DFT results

[r2SCAN+SOC] Mg2Y2CuAu3 in I4mm: average DOS within approximately ±0.2 eV of the Fermi level = 0.489 states/eV per atom
[WC] MgHfZnGa in Pmmm: average DOS within approximately ±0.2 eV of the Fermi level = 0.341 states/eV per atom, average electron speed at the Fermi level = 6.210 10⁵ m/s
[PBEsol] CdHgZn2Te4 in Amm2: calculated direct band gap = 0.342 eV
[r2SCAN] HfPb2GeO8 in Cmm2, in the HfSn2GeO8 lattice: lowest zone-center optical phonon frequency (negative if imaginary) = -65.93 1/cm, mean electronic dielectric constant ε_∞ = 4.939, direction-averaged n(0) = 2.222
[r2SCAN] BeCuAuSiSe4 in I-4 (remark: doubtful: the cell and its end members may not have kept one structure): energy of mixing ΔE_mix (reference states: BeCu2SiSe4 and BeAu2SiSe4, both in space group I-42m) = 8.158 meV/atom
[r2SCAN] RbKNb2O6 in R3m: theoretical density = 5.053 g/cc, average nearest-neighbor distance = 2.066 angstrom, a = 5.728 angstrom, cell length c = 14.10 angstrom, mean distance between the rubidium site and the 3 closest atoms = 2.802 angstrom
[PBEsol] NaAgCdSnS4 in I-4 (remark: doubtful): orientationally averaged effective hole mass (harmonic average) = 0.498 m₀
[TPSSh] NiAs-type magnesium telluride in P63/mmc, under biaxial strain of +1% in the (0001) plane: calculated electronic band gap = 1.50 eV [experimental value: unstrained MgTe (phase not stated): band gap 3.49 eV]
[TPSSh] silica in P6322, [11-20]–[1-100] shear strain: +3.38%: calculated direct band gap = 6.875 eV, strain energy = 1.914 meV/atom, shear component of the stress tensor = 1.296 GPa [experimental value: unstrained SiO2 (P42/mnm): optical gap 8.75 eV (single crystal, 290 K, optical absorption threshold)]
[PBEsol] ZnTiTeO6 in P312: electron band mass = 0.43 m₀
[AK13] KGaSi in P-6m2: calculated electronic band gap = 0.87 eV
[LAK] Zr2AgCu in P4mm: E_f = -0.05 eV per atom
[PET-MAD-S 1.6 (machine-learned potential)] ordered Rb1.25K0.75S in Pm: cell volume per atom = 33.4 Å^3/atom
[rigid-ion Morse (force field)] orthorhombic perovskite BTO (remark: doubtful): cell volume per atom = 12.8 Å^3/atom [experimental value: volume 12.87 Å³/atom (diffraction)]
[PET-MAD-S 1.6 (machine-learned potential)] IrBiS in P213: largest normal-mode wavenumber at the simulation cell's Brillouin-zone center = 315.8 1/cm
[SevenNet-0 (machine-learned potential)] Ba3OTe2 in P-3m1: cell volume per atom = 35.6 Å^3/atom